First-principles data

At the HSE06 level, PdRb<sub>2</sub>F<sub>5</sub> in No. 123 ((100) in-plane biaxial strain of +2.4%) shows a V/N of 20.9 Å3/atom.
According to r2SCAN, TaNbN2 in P-6 has a V/N of 11.4 Å3/atom.
According to PET-OMAD-S (machine-learned potential), scheelite-type MoCaO<sub>4</sub> has a V/N of 12.8 Å3/atom. In the lab, it shows a volume of 12.99 Å³/atom (298 K, diffraction).
At the HSE06 level, PtMoGe in No. 11 shows a V/N of 15.2 Å3/atom.